DFT results

Crystal  Space group  System  Method  Remark  Result  experimental value
LiTaO3  Cmcm  (100) surface, 9.9 Å film  PBEsol  -  calculated E$_g$ 3.40 eV  bulk LiTaO3 (R3c): band gap = 4.6 eV
InS  P$\bar{6}$m2  atomically thin sheet, 1-layer  PBE0@PBE  -  calculated minimum direct band gap 3.502 eV  bulk InS (β, orthorhombic): smallest direct gap = 2.58 eV
CoPdSi$_2$  P2$_1$  (001) face, 4.6 Å slab  r2SCAN  -  calculated E$_g$ 0.00 eV  -
Co$_3$Ir  P6$_3$/mmc  (0001) face, 8.2 Å slab  PBE  -  total magnetic moment per atom 1.44 μB per atom  -
AlSb  F-43m  neutral Al vacancy, 32-atom cell  PBE+D3(BJ)  doubtful: the moment doesn't fit the electron count, so bands are partly filled on this k-mesh  net spin magnetic moment per cell 1.864 μ_B; maximum local spin moment 0.248 μ_B  -
D0a MoNi$_3$  -  -  LDA  -  volume 11.1 Å³ per atom  volume = 11.90 Å³/atom (diffraction)
hexagonal Si$_2$Ta  -  (0001) face, 6.6 Å slab  r²SCAN+rVV10  doubtful: it includes the strain energy of another functional's geometry  surface energy per unit area 2.73 J/m²  -
Ba$_2$C$_2$ClIN$_2$S$_2$  Pm  -  PBEsol  -  ρ 3.712 g/cm3; mean NN distance 2.020 Å; cell parameter a 6.099 Å; unit-cell parameter b 4.608 Å; c 8.952 Å; conventional unit cell angle β 100.3 degrees  -
In4AlN5  C2/m  (110) surface, 6.1 Å film  PBEsol  -  workfunction 4.77 eV  -
MnNaO$_2$  P2/c  -  RPBE  -  calculated widest gap in the density of states around E$_F$ 1.503 eV; calculated ε(lowest unoccupied) − ε(highest occupied) 1.503 eV  -
theta-Al$_2$O$_3$  -  Si-on-Al substitution (4-fold site), doped with 25% silicon  PBEsol  -  cell parameter a 11.82 Å; unit-cell parameter b 2.868 Å; c 5.875 Å; average distance from the dopant site to its 4 nearest neighbors 1.751 Å; per-atom volume change ΔV/V$_0$ -0.298 %  -
CuLiSn$_2$  P$\bar{3}$m1  (11$\bar{2}$0) face, 6.4 Å slab  PBE  -  surface energy per unit area 0.66 J/m²  -
beta-InSe  -  atomically thin sheet, 1-layer  MACE-MPA-0+D3(BJ) (machine-learned potential)  -  energy of cleavage 0.29 J/m²  -
half-Heusler InLiSn  -  Pb-on-In substitution, substituted fraction x = 1/8  PBEsol  doubtful: it includes the strain energy of another functional's geometry  substitution energy 0.69 eV  -
CSi  Ama2  (100) face, 8.6 Å slab  optB86b-vdW  -  E$_{vac}$ − E$_{CBM}$ 5.13 eV  CSi (6H, P63mc): electron affinity = 3.7 eV (300 K)
MoSSe  -  atomically thin sheet  HSEsol  doubtful  E$_{vac}$ − E$_{CBM}$ 4.26 eV  -